1. GeSb2Se2Te2, 2D sheet, in-plane uniaxial ε = +2%, ⊥ shortest lattice translation: LDA (remark: doubtful: the gap is so narrow that the bands may be inverted) average electron effective mass 0.10 m_0
2. epsilon-FeSi-type NiSi: LDA (VWN) theoretical energy gap 0.00 eV; vs experimental value: NiSi (Pnma): band gap 0 eV (a metal, no gap)